First-principles data

[GGA-PBEsol] Fe3Ni (Immm), at 8 GPa: longest Fe–neighbour distance in the first coordination sphere = 2.856 Å, ΔV/V0 = -3.805 %
[HSEsol] MnNi3Pt (I4mm) (remark: not the ground state): DOS within ~0.2 eV of EF = 0.219 states/eV per atom, spin polarization around the Fermi energy = -4.92 %, largest on-site spin moment = 3.896 Bohr magnetons
[AM05] ReO3-type tungsten trioxide: relative energy vs. the P21/c polymorph = 25.27 meV/atom
[HSE] LiCd2InSe4 (I-42m), under biaxial strain of +1.5% in the (001) plane: lattice parameter a = 6.170 Å, c-axis lattice parameter = 11.76 Å, density ρ = 4.914 g/cc, mean distance to the closest neighbouring atom = 2.611 Å, minimum first-shell coordination distance d_min of Li = 2.590 Å, longest Li–neighbour distance in the first coordination sphere = 2.590 Å
[MACE-MPA-0 (machine-learned potential)] Sr2CoAuIn4 (Amm2): bulk modulus K = 45 GPa
[GGA-PBEsol] In3P2As (I-4m2) (remark: doubtful: the gap is so narrow that the bands may be inverted): mh* (harmonic average over directions) = 0.052 mₑ
[GGA-PBEsol] Cd5ZnSTe5 (Pmm2): electron effective mass = 0.06 mₑ
[GGA-PBEsol] Sc3Rh2Pt (P4/mmm), under biaxial strain of -3% in the (001) plane (remark: doubtful: the k-mesh, or the interpolation on it, may be too coarse): DOS within ~0.2 eV of EF = 0.405 states/eV per atom, strain energy Es = 19.14 meV/atom, mean in-plane stress (negative in compression) = -4.172 GPa
[GGA-PBEsol] Fe7Pd (Pmmm): magnetic moment = 2.24 μ_B/atom
[GGA-PBEsol] CdGeBi2 (I-42d): formation enthalpy = 0.19 eV atom⁻¹
[WC] MgSb4O8 (P-1), fixed MgBi4O8 cell: electron effective mass = 0.94 mₑ
[SCAN] K2Ge2F4ICl (Pm) (remark: doubtful): mh* (harmonic average over directions) = 1.584 mₑ
[HSE] Hg3S2Se (P6_3mc), at 2 GPa: computed electronic band gap = 0.16 eV
[MACE-MPA-0 (machine-learned potential)] Pb2FeTaO6 (lead iron tantalate) (Pmm2) (remark: not the ground state; without LO-TO splitting): highest-frequency Γ mode without LO–TO splitting = 667 cm⁻¹
[GGA-PBEsol] Ba3Sn5 (Cmcm), under biaxial strain of +3% in the (001) plane: volume = 35.3 Å3/atom; vs observed: unstrained Ba3Sn5 (Cmcm): volume = 34.51 Å³/atom (diffraction)
[mBEEF] Sc2ZnSnN4 (Pm): electron effective mass = 0.21 mₑ
[EAM (force field)] PdNi3 (I4/mmm): bulk modulus K = 157 GPa
[PET-OMAD-S (machine-learned potential)] RbLaS2 (R-3m): volume = 29.7 Å3/atom; vs observed: volume = 30.54 Å³/atom (293 K, diffraction)
[HSE] BaAgAl3 (I4mm): DOS within ~0.2 eV of EF = 0.373 states/eV per atom, polycrystalline shear modulus in the Voigt-Reuss-Hill approximation = 34.16 GPa, modulus of elasticity (Hill average) = 84.97 GPa, stiffness matrix element C11 = 107.5 GPa, stiffness matrix element C12 = 18.25 GPa, stiffness matrix element C13 = 40.39 GPa
[PET-OMAD-S (machine-learned potential)] Sb4SSe5 (C2/m): softest optical mode frequency at q = 0 (negative if unstable) = -63.78 cm⁻¹
[r²SCAN] MgZr2Mo (P4/mmm): computed electronic band gap = 0.00 eV
[r²SCAN] PbMoO4 (lead molybdate) (I4_1/a), at 16 GPa: mh* (harmonic average over directions) = 0.961 mₑ
[r²SCAN] BeCd2SSe2 (Imm2): computed electronic band gap = 1.55 eV
[HSE] YbI2 (Pnnm), +5.4% shear strain between [001] and [100]: photon energy at which the absorption coefficient reaches 10 μm⁻¹ = 5.529 eV, optical reflectivity at a wavelength of 589 nm = 10.43 %, real refractive index (589 nm) = 1.954, imaginary refractive index (589 nm) = 0.000, real refractive index (193 nm) = 2.698, imaginary refractive index (193 nm) = 1.066